Simulation summary

According to r²SCAN, monoclinic Ca3Y4S8 (C2/m) has a plasma frequency of 3.54 eV, a rms Fermi velocity of 7.11 ×10⁵ m/s, a resistivity times mean free path of 28.1 ×10⁻¹⁶ Ω m², a lowest plasma frequency of 3.20 eV, a highest plasma frequency of 3.77 eV and a resistivity times mean free path along best axis of 25.5 ×10⁻¹⁶ Ω m².
According to r2SCAN shifted to the HSE06 gap, Zn3As2 (P42/nmc) has a refractive index at 589 nm (across c) of 4.69 and a refractive index at 589 nm (along c) of 4.78.
According to r2SCAN+rVV10 shifted to the HSE06 gap, monoclinic CaMgBr4 (C2/m) has a refractive index at 589 nm (nearly perpendicular to the bc plane) of 1.82, a refractive index at 589 nm (along b) of 1.85 and a refractive index at 589 nm (at 5° from c) of 1.86.
According to r²SCAN, Sc3CoCu2 (Cmmm) has a volume of 16.5 Å³/atom.
According to r²SCAN, tetragonal VAuAl (P4/nmm) has a mean Bader charge (V) of 0.18 e, a mean Bader charge (Au) of -1.35 e and a mean Bader charge (Al) of 1.18 e.
When BS (R-3m) is measured, the band gap is 3.1 eV (rhombohedral layered r-BS, powder, 300 K, UV-visible absorption spectroscopy). According to HSE, r-BS (R-3m) has a calculated least direct gap of 4.27 eV and a calculated band gap with spin-orbit coupling of 2.95 eV.
At the r2SCAN+rVV10 level, monoclinic CsK2TlCl4 (P2/m) shows an energy of formation of -2.00 eV/atom.
According to r²SCAN, orthorhombic TaNb2In (Cmmm) has a mean interband ε2 from 800 to 2500 nm of 34.
According to r²SCAN, cubic Na6Au2O (Fm-3m) has an energy of formation of -0.58 eV/atom.
At the r²SCAN level, orthorhombic KSO3Cl (Pnma) shows an electrons per atom (filled shells, K 3p) of 6.0, a band centre from the valence band top (filled shells, K 3p) of -10.80 eV, an electrons per atom (filled shells, S 3p) of 1.4, a band centre from the valence band top (filled shells, S 3p) of -5.76 eV, an electrons per atom (filled shells, Cl 3p) of 5.3 and a band centre from the valence band top (filled shells, Cl 3p) of -1.42 eV.
At the r²SCAN level, Ba3LaAu4 (P4/mmm) (remark: metallic, and in good metals electrons carry most of the heat) shows a bulk over shear modulus of 2.59, a longitudinal sound speed of 2.66 km/s, a transverse sound speed of 1.34 km/s, a mean sound speed of 1.50 km/s, a Debye temperature of 143 K and a minimum lattice thermal conductivity of 0.30 W/(m K).
According to r²SCAN, orthorhombic Ta5Ru6Al (Immm) has an electrons per atom (filled shells, Ta 5d) of 3.8, a band centre from the Fermi level (filled shells, Ta 5d) of -3.42 eV, an electrons per atom (filled shells, Ru 4d) of 7.3, a band centre from the Fermi level (filled shells, Ru 4d) of -3.32 eV, an electrons per atom (filled shells, Al 3p) of 2.3 and a band centre from the Fermi level (filled shells, Al 3p) of -4.00 eV.
According to r²SCAN, tetragonal Ca8La (I4/mmm) has a field gradient Vzz (La) of -1.88 ×10²¹ V/m², a field gradient's asymmetry (La) of 0.03, a quadrupole coupling size (La) of 9.36 MHz and a highest NQR line (La) of 2.01 MHz.
At the r²SCAN level, hexagonal LaNi2Rh3 (P6/mmm) shows a field gradient Vzz (La) of 7.29 ×10²¹ V/m², a field gradient's asymmetry (La) of 0.00, a quadrupole coupling size (La) of 36.3 MHz, a highest NQR line (La) of 7.78 MHz, a field gradient Vzz (Ni) of 1.22 ×10²¹ V/m² and a field gradient's asymmetry (Ni) of 0.00.
At the r2SCAN+rVV10 level, orthorhombic RbK2Sn2Br7 (Imm2) shows a field gradient Vzz (Rb) of -1.04 ×10²¹ V/m², a field gradient's asymmetry (Rb) of 0.13, a quadrupole coupling size (Rb) of 3.35 MHz, a highest NQR line (Rb) of 1.68 MHz, a field gradient Vzz (K) of 1.70 ×10²¹ V/m² and a field gradient's asymmetry (K) of 0.94.
According to r2SCAN+rVV10, monoclinic C13H12N4O3S (P21/m) has a mean Bader basin volume (C) of 8.1 Å³, a mean Bader basin volume (H) of 6.4 Å³, a mean Bader basin volume (O) of 18.6 Å³, a mean Bader basin volume (N) of 12.1 Å³ and a mean Bader basin volume (S) of 23.4 Å³.
At the r2SCAN+rVV10 level, orthorhombic YAlS3 (Ama2) (remark: elastically unstable) shows a density of 2.78 g/cm³.
At the r2SCAN+rVV10 level, monoclinic C3H5ClN2O (P21/c) shows a mean electron mass of 2.40 m_e.
According to r²SCAN, tetragonal V4Co5Sb5 (I-4) has a mean electron mass of 2.10 m_e.
At the r²SCAN level, tetragonal NdCu4Al8 (I4/mmm) shows a volume of 15.2 Å³/atom.
At the r²SCAN level, CaPdAs (I41md) shows a colour CIELAB (L*) of 71, a colour CIELAB (a*) of -3, a colour CIELAB (b*) of 4 and a colour CIELAB (C*) of 5.
At the r²SCAN level, hexagonal Mo2N (P63/mmc) shows a resistivity times mean free path along worst axis of 8.00 ×10⁻¹⁶ Ω m².
At the r²SCAN level, YFeAl11 (C2/m) shows a net moment of 0.00 μB/atom.
According to r²SCAN, orthorhombic PtTe (Cmcm) has a nearest neighbours (Pt–Te) of 2.64 Å.